Computed values

DFT-PBEsol run on zinc-blende ZnS (F-43m), (110) surface, 3.8 Å thick film finished: VBM depth below vacuum = 6.07 eV; vs expt.: ionisation energy 7.5 eV ((110) face, photoemission)
HSE06@PBE run on W2S3Se (Cm), freestanding sheet, layer number N = 1 (remark: doubtful) finished: VBM depth below vacuum = 5.92 eV
revPBE run on Li4NCl (R-3m), (11-20) surface, 5.4 Å thick film finished: VBM depth below vacuum = 2.64 eV
DFT-r2SCAN run on B1 ScN, (001) surface, 9.0 Å thick film finished: VBM depth below vacuum = 3.63 eV
DFT-HSE06 run on Hf4SeS3Te4, sheet (remark: doubtful) finished: VBM depth below vacuum = 4.94 eV
PBE0@PBE run on Bi2Te2Se (R-3m), freestanding sheet, layer count 2 finished: VBM depth below vacuum = 5.47 eV
DFT-PBE run on Al4As3F3 (Cm), (010) surface, 7.9 Å film finished: VBM depth below vacuum = 5.66 eV
DFT (LDA) run on monoclinic HfO2, (010) surface, 10.3 Å thick film finished: VBM depth below vacuum = 3.86 eV
HSE06@PBE run on AlBN2 (Cm), (010) surface, 4.0 Å film finished: VBM depth below vacuum = 5.70 eV
PBEsol+D3 run on 3C-SiC, (110) surface, 12.4 Å thick hydrogen-passivated film finished: VBM depth below vacuum = 5.03 eV
DFT-PBEsol run on beta-HgS (F-43m), (110) surface, 10.4 Å film finished: VBM depth below vacuum = 5.49 eV; vs expt.: HgS (phase not stated): ionisation energy 5.9 eV (photoelectric threshold)
optB88-vdW run on hexagonal diamond (C), (10-11) surface, 16.4 Å thick hydrogen-passivated film finished: VBM depth below vacuum = 3.24 eV
PBE+D3 run on sodium chloride (NaCl), (110) surface, 10.0 Å thick film finished: VBM depth below vacuum = 6.22 eV; vs expt.: NaCl (Fm-3m): ionisation energy 9 eV
DFT-PBE run on cadmium mercury zinc sulfide (CdHgZn3S5) (R3m), (11-20) surface, 7.8 Å thick film finished: VBM depth below vacuum = 5.99 eV
HSE06@PBE run on zinc-blende SiGe, (110) surface, 11.9 Å thick hydrogen-passivated film finished: VBM depth below vacuum = 4.83 eV
RPBE run on Sr2MgB2O6 (C2/m), (100) surface, 7.9 Å thick film finished: VBM depth below vacuum = 3.88 eV